{"compound": "ordered Zr₀.₅Ti₀.₅N", "space_group": "P4/mmm, tetragonal", "system": "+1% axial strain in the [001] direction", "method": "optB88-vdW", "lowest optical-branch frequency at the BZ center (negative for an imaginary mode) [1/cm]": 215.5}
{"compound": "γ-zirconium monohydride", "space_group": "P4₂/mmc, tetragonal", "system": "at 12 GPa", "method": "DFT-LDA", "DOS near EF (about ±0.2 eV) [states/eV per atom]": 0.499, "Fermi velocity averaged over the Fermi surface [10⁵ m/s]": 3.961}
{"compound": "HfCl3", "space_group": "P63/mcm", "system": "at 1.5 GPa", "method": "r²SCAN+D3(BJ)", "remark": "doubtful", "DOS near EF (about ±0.2 eV) [states/eV per atom]": 0.299}
{"compound": "ordered Mg₀.₅Cd₀.₅Ga₂O₄", "space_group": "F-43m, cubic", "method": "HSE06@PBE", "computed E_gap [eV]": 3.63}
{"compound": "NbMoO₅", "space_group": "Amm2, orthorhombic", "method": "CHGNet 0.3.0 (machine-learned potential)", "volume per atom [Å^3/atom]": 14.2}
{"compound": "ordered Ti₀.₅Hf₀.₅SSe", "system": "2D sheet", "method": "DFT (PBE)", "E_vac − EF [eV]": 5.53}
{"compound": "inverse perovskite Ca₃PbO", "method": "r2SCAN meta-GGA", "bulk elastic modulus [GPa]": 58}
{"compound": "fcc Fe", "space_group": "Fm-3m", "method": "SevenNet-l3i5 (machine-learned potential)", "remark": "not the ground state", "volume per atom [Å^3/atom]": 10.7, "observed": "volume = 11.58 Å³/atom (diffraction)"}
{"compound": "rutile germanium(IV) oxide", "system": "-1% axial strain in the [100] direction", "method": "PBEsol+D3(BJ)", "volume per atom [Å^3/atom]": 9.4, "observed": "unstrained GeO2 (P42/mnm): volume = 9.22 Å³/atom (diffraction)"}
{"compound": "Cd₃Zn₃S₅Se", "space_group": "P3m1, trigonal", "method": "r2SCAN meta-GGA", "hole effective mass (harmonic mean over directions) [m0]": 0.423}
{"compound": "BaFeCoAs2", "space_group": "I-4m2", "system": "-1% biaxial strain in the (001) plane", "method": "DFT (PBE)", "DOS near EF (about ±0.2 eV) [states/eV per atom]": 0.560, "total energy per atom referenced to zero strain [meV per atom]": 1.887, "mean in-plane stress (negative in compression) [GPa]": -1.475}
{"compound": "ordered Ta₀.₅Nb₀.₅O₂", "space_group": "Cmmm, orthorhombic", "method": "PET-OMat-S (machine-learned potential)", "remark": "without LO-TO splitting", "top zone-centre optical mode [1/cm]": 666}
{"compound": "HfTa₂NbN₄", "space_group": "Cmmm, orthorhombic", "system": "at 6 GPa", "method": "DFT (PBE)", "lattice constant a [angstrom]": 6.245, "unit-cell edge length b [angstrom]": 8.832, "c [angstrom]": 3.130, "density [g/cm^3]": 13.26, "mean nearest-neighbour (NN) spacing [angstrom]": 2.202, "shortest bond length from Nb to its first coordination sphere [angstrom]": 2.220}
{"compound": "ordered In₀.₃₇₅Ga₀.₅Al₀.₁₂₅As", "space_group": "Pm, monoclinic", "system": "biaxial ε∥ = -1%, (001) plane", "method": "PET-OMat-S (machine-learned potential)", "total energy per atom referenced to zero strain [meV per atom]": 1.913, "mean in-plane stress (negative in compression) [GPa]": -1.159}
{"compound": "ordered Zr₀.₅Ti₀.₅NiSi₂", "space_group": "Pm, monoclinic", "method": "rSCAN", "computed E_gap [eV]": 0.00}
{"compound": "ordered SnZr₀.₅Hf₀.₅O₃", "space_group": "R3m, rhombohedral", "method": "DFT (PBE)", "computed E_gap [eV]": 2.75}